{"formula": "NbSiC2", "sg": "P3m1", "xc": "LDA", "remark": "doubtful: it includes the strain energy of another functional's geometry", "formation energy per atom [eV atom⁻¹]": 0.0}
{"formula": "Mg2HgS2Se", "sg": "P3m1", "xc": "PBEsol", "bulk modulus [GPa]": 54}
{"formula": "EuCdZnP2", "sg": "P3m1", "case": "+1.5% biaxial strain in the (11-20) plane", "xc": "PW91", "net magnetization [Bohr magnetons per atom]": 1.4}
{"formula": "GaAl2", "sg": "P-3m1", "xc": "PW91", "mean atomic volume [A^3/atom]": 17}
{"formula": "B1 LiCl", "experimental value": "optical gap 8.6 eV (lowest absorption peak)", "xc": "PBE0", "theoretical E_g (direct) [eV]": 8.717}
{"formula": "ordered Si0.5Ge0.25Sn0.25", "sg": "R3m", "case": "uniaxial strain ε = +0.8% along [1-100]", "xc": "PET-MAD-S 1.6 (machine-learned potential)", "remark": "without LO-TO splitting", "ω_max(Γ) [cm^-1]": 388}
{"formula": "Au3Al2GaS6", "sg": "Cm", "xc": "PBE", "remark": "doubtful: it includes the strain energy of another functional's geometry", "formation energy per atom [eV atom⁻¹]": -0.4}
{"formula": "AlGa2N3", "sg": "Imm2", "xc": "PBEsol", "mean atomic volume [A^3/atom]": 11}
{"formula": "SnSSe", "sg": "Cm", "case": "-2% biaxial strain in the (001) plane", "xc": "LDA", "m_e* [m₀]": 0.33}
{"formula": "WMo3S6Se2", "sg": "P-6m2", "xc": "PBE+D3(BJ)", "mean atomic volume [A^3/atom]": 18}
{"formula": "In6P3As2Sb", "sg": "P3m1", "xc": "PBE", "formation energy per atom [eV atom⁻¹]": -0.2}
{"formula": "Na6SbBi", "sg": "P-6m2", "xc": "r²SCAN", "remark": "doubtful", "average ε_∞": 8.219, "static refractive index n(0) averaged over directions": 2.867}
{"formula": "Nb4Te3SSe4", "case": "2D sheet, uniaxial strain of +1.6% parallel to the shortest primitive vector", "xc": "LDA", "strain energy per atom [meV atom⁻¹]": 1.551, "σ_2D (uniaxial, tensile positive) [N/m]": 1.204}
{"formula": "ordered Sb0.5P1.5Ga", "sg": "Imm2", "case": "under 8 GPa", "xc": "PBEsol", "mean atomic volume [A^3/atom]": 17}
{"formula": "BaCaTi2O6", "sg": "P4/mmm", "case": "under 12 GPa", "xc": "GLLB-SC", "m_e* [m₀]": 0.70}
{"formula": "YScSi2O7", "sg": "C2", "xc": "rSCAN", "remark": "doubtful", "harmonic mean of the directional hole effective masses [m₀]": 2.346}